DFT results

In₄Co [I4/mmm] by HSE12s → volume per atom 21.7 Å3/atom
ordered PtS₀.₅Se₁.₅ [P3̄m1] by BEEF-vdW (remark: doubtful: it relaxed to a cell whose proportions differ from the given one's by over 8%) → volume per atom 23.6 Å3/atom
TiNb₂CN₂ [P3̄m1] by hybrid DFT (HSE06) → volume per atom 10.3 Å3/atom
Ti₅NbAl₂C₄ [P3m1] by DFT-PBEsol → wavenumber of the lowest-lying optical phonon at the Brillouin zone centre (negative if imaginary) 75.41 cm^-1, ρ_ph(300 K) in the ab plane 32.59 μΩ·cm, phonon-limited resistivity along the c axis at room temperature 124.8 μΩ·cm, electron-phonon coupling strength λ 0.333, electron mean free path at room temperature 6.801 nm
Ga₃In₂N₄Sb [Cm] by DFT (r2SCAN) → wavenumber of the lowest-lying optical phonon at the Brillouin zone centre (negative if imaginary) 53.83 cm^-1
9R-BaRuO₃ [R3̄m], under uniaxial strain of -3.6% in the [112̄0] direction by PET-OMat-S (machine-learned potential) (remark: without LO-TO splitting) → ω_max(Γ) 609 cm^-1 [measured: unstrained BaRuO3 (9-layer polytype, R-3m): highest zone-centre phonon 625 cm⁻¹ (single crystal, 300 K, Raman scattering)]
KBaSrLa₃Ca₆ [I4mm] by DFT-PBEsol → C33 16.12 GPa, C44 15.68 GPa, largest normal-mode wavenumber at the simulation cell's Brillouin-zone center 157.1 cm^-1, energy of mixing ΔE_mix (reference states: Ba₂SrLa₃Ca₆ and K₂SrLa₃Ca₆, both in space group I4mm) 15.16 meV atom⁻¹, Poisson's ratio from the Hill-averaged bulk and shear moduli 0.266, longitudinal acoustic velocity (polycrystalline average) 3.010 km/s
AuSH [P1̄] by SCAN (remark: doubtful: it includes the strain energy of another functional's geometry) → formation energy from the elements -0.11 eV per atom
ZrAuGe2 [P4/nmm] by DFT (LDA) → volume per atom 17.3 Å3/atom
ordered Cs₀.₅Na₀.₅S [Imm2] by DFT-PBEsol → ε_s 5.5
NaCdIrH6 [F-43m] by DFT (r2SCAN) → wavenumber of the lowest-lying optical phonon at the Brillouin zone centre (negative if imaginary) 68.77 cm^-1
Ti₂RuSi₂ [Immm], (001) plane strained biaxially by +0.8% by DFT (r2SCAN) → wavenumber of the lowest-lying optical phonon at the Brillouin zone centre (negative if imaginary) 150.1 cm^-1
CsAgLi₂Sn₂S₄ [Cm] by DFT-PBEsol (remark: doubtful) → hole eff. mass (directional harmonic avg.) 1.874 m_0
Mg₄Au₄GaHg₃ [P4̄3m] by AM05 → formation energy from the elements -0.22 eV per atom
Ti₄TaCo₃ [P4/mmm] by rMS-RPBEl → N(E) within ~0.2 eV of E_F 1.008 states/eV per atom
YAlGa [P6̄m2] by DFT (LDA) (remark: doubtful: it relaxed to a cell whose proportions differ from the given one's by over 8%) → volume per atom 19.3 Å3/atom
ordered Sr₀.₅Ca₀.₅La₂InN [I4/mmm], under uniaxial strain of +2.4% in the [110] direction by DFT (r2SCAN) → N(E) within ~0.2 eV of E_F 0.384 states/eV per atom, strain energy E_s 4.660 meV atom⁻¹, uniaxial stress (tension positive) 2.293 GPa
chalcopyrite CuGaSe₂ [I4̄2d], under uniaxial strain of -1.6% in the [100] direction by DFT (r2SCAN) (remark: without LO-TO splitting) → ω_max(Γ) 247 cm^-1 [measured: unstrained CuGaSe2 (I-42d): highest zone-centre phonon 257 cm⁻¹ (polarised infrared reflectivity)]
CuYSn [P6₃mc] by DFT-PBEsol → N(E) within ~0.2 eV of E_F 0.165 states/eV per atom
LaYO3 [Imma] by DFT (r2SCAN) → computed energy band gap 4.34 eV
Ga₃Al₂N₂As₃ [R3m], at the lattice parameters of Ga₃Al₂N₂P₃ by DFT-PBEsol → N(E) within ~0.2 eV of E_F 0.099 states/eV per atom
LuAl [Pm3̄m] by DFT-PBEsol (remark: without LO-TO splitting) → ω_max(Γ) 241 cm^-1
In₂Al₂NP₃ [Amm2], at the lattice parameters of In₂Al₂NAs₃ by hybrid DFT (HSE06) (remark: without LO-TO splitting) → ω_max(Γ) 537 cm^-1
Cd₂SiO₄ [Pbam] by OFR2 → formation energy from the elements -1.74 eV per atom